DFT results

We ran PBEsol on Ba$_2$LaAg$_5$S$_6$ [C2/m, No. 12] ((001)-plane biaxial strain: +2.4%) and found that its atomic volume is 23.6 A^3/atom. When unstrained Ba2LaAg5S6 (C2/m) is measured, the volume is 23.47 Å³/atom (diffraction). When ordered MoGe$_{0.5}$Si$_{1.5}$ [Aem2, No. 39] is calculated with r2SCAN, the formation enthalpy is -0.35 eV per atom. We ran PBE on TiWO5 [I4mm] (remark: doubtful) and found that its harmonic average of the effective mass of holes over crystal directions is 1.469 m_e. We ran r2SCAN on RuAl2B6 [R-3m] (R-3m order with 67% unlike pairs) and found that its atomic volume is 8.5 A^3/atom. We ran PET-OMat-S (machine-learned potential) on SSeTeZn3 [P3m1] (remark: without LO-TO splitting) and found that its ω$_{max}$(Γ) is 286 cm-1. We ran PBE on Ag3Zn3CdSn [Pmm2] (+1.6% biaxial strain in the (100) plane) and found that its average in-plane stress (tensile positive) is 1.931 GPa. When ZnHgSeTe [R3m] is calculated with PBE, the atomic volume is 30.1 A^3/atom. When ordered Cd$_{0.5}$Hg$_{0.5}$S$_{0.5}$Te$_{0.5}$ [P3m1, No. 156] (uniaxial strain ε = +1% along [0001]) is calculated with PBE, the lowest zone-center optical phonon frequency (negative if imaginary) is 23.99 cm-1. We ran SevenNet-0 (machine-learned potential) on ordered Si$_{0.5}$Ge$_{0.5}$ [P1, No. 1] (P = 10 GPa) (remark: doubtful; without LO-TO splitting) and found that its ω$_{max}$(Γ) is 426 cm-1. Measurements on Si0.5Ge0.5 (diamond-type random alloy, Fd-3m) find a highest zone-centre phonon of 490 cm⁻¹ (film, 300 K, Raman scattering). When CoCuAl [F$\bar{4}$3m, No. 216] ((111)-plane biaxial strain: +0.5%) is calculated with MACE-MPA-0 (machine-learned potential), the strain energy is 0.126 meV atom⁻¹ and the average in-plane stress (tensile positive) is 0.295 GPa. When Au$_3$NbSe$_4$ [P$\bar{4}$3m, No. 215] is calculated with r2SCAN, the calculated bandgap energy is 0.68 eV. When In5GaAs2P4 [P1] (-2% uniaxial strain along [010]) is calculated with PBEsol, the longest P bond length in the first coordination shell is 2.562 Å and the mean transverse normal strain is 0.548 %. We ran PBEsol on LiAlSbNbO$_6$ [Pm, No. 6] and found that its average of the 3 shortest interatomic distances from the Sb site is 2.221 Å. When a sheet of As2Te3 (+2.4% biaxial strain in its plane) is calculated with r2SCAN, the average electron effective mass is 0.12 m_e. We ran optB88-vdW on 1T-NbSe$_2$ and found that its atomic volume is 22.2 A^3/atom. In experiments on NbSe2 (P-6m2), the volume is 21.56 Å³/atom (diffraction). We ran rev-vdW-DF2 on PbSnO$_2$ [P4mm, No. 99] ((001)-plane biaxial strain: +3.6%) and found that its lowest zone-center optical phonon frequency (negative if imaginary) is 92.13 cm-1. When W2SSe3 [P2/m] (+2% biaxial strain in the (001) plane) is calculated with HSE06@PBE, the calculated bandgap energy is 1.20 eV. When ordered In$_{0.5}$Ga$_{0.5}$P [P3m1, No. 156] (cell parameters taken from InGaAs$_2$) is calculated with HSEsol, the calculated bandgap energy is 0.54 eV. In the lab, In0.5Ga0.5P (phase not stated) shows a band gap of 1.83 eV (p-type). When ZnSnO2 [P4mm] is calculated with PBE+D3(BJ) (remark: doubtful: the cell is unstable against strain in DFT), the single-crystal elastic constant C11 is 90.84 GPa, the single-crystal elastic constant C12 is 84.15 GPa, the single-crystal elastic constant C13 is 9.84 GPa, the single-crystal elastic constant C33 is 20.56 GPa and the single-crystal elastic constant C44 is -5.15 GPa. When ordered In$_{0.5}$Ga$_{0.25}$Al$_{0.25}$Sb [Pm, No. 6] is calculated with PBEsol, the average of the 4 shortest interatomic distances from the Sb site is 2.737 Å. When a sheet of Mo$_4$S$_3$O$_5$ is calculated with PET-OMat-S (machine-learned potential), the lowest zone-center optical phonon frequency (negative if imaginary) is 170.5 cm-1. When MgCd$_2$SSe$_2$ [Imm2, No. 44] ((001)-plane biaxial strain: -2.4%) is calculated with LDA, the strain energy is 4.572 meV atom⁻¹ and the average in-plane stress (tensile positive) is -1.220 GPa. We ran PET-OMat-S+D3(BJ) (machine-learned potential) on SnPtS4 [P3m1] (-2.4% uniaxial strain along [11-20]) and found that its strain energy is 5.188 meV atom⁻¹ and its uniaxial stress (+ tensile, − compressive) is -3.387 GPa. When Ga2AlN3 [Immm] (-2% uniaxial strain along [100]) is calculated with PBEsol, the atomic volume is 8.9 A^3/atom. When GaAlO$_3$ [R3c, No. 161] ((0001)-plane biaxial strain: -1%) is calculated with PBE, the average electron effective mass is 0.33 m_e. We ran PET-MAD-S 1.6 (machine-learned potential) on AgBaBi [P$\bar{6}$m2, No. 187] (remark: without LO-TO splitting) and found that its ω$_{max}$(Γ) is 134 cm-1. When Ga$_3$NPAs [Cm, No. 8] is calculated with MACE-MPA-0 (machine-learned potential), the bulk modulus B is 73 GPa. We ran PBEsol on FeNiB$_2$ [Imma, No. 74] ((001)-plane biaxial strain: +4.5%) and found that its net magnetization is 0.20 μB per atom. We ran r2SCAN on In2GaPSb2 [I-4m2] (+2% uniaxial strain along [001], other dimensions held) and found that its strain energy is 2.873 meV atom⁻¹ and its uniaxial stress (+ tensile, − compressive) is 1.545 GPa. We ran LAK on NbZr$_3$N$_4$ [Cmmm, No. 65] and found that its atomic volume is 12.0 A^3/atom. We ran r2SCAN on Cd$_2$ZnSSe$_2$ [I$\bar{4}$m2, No. 119] and found that its atomic volume is 25.6 A^3/atom. We ran PBEsol on Gd2SbO2 [I4/mmm] and found that its formation enthalpy is -2.77 eV per atom.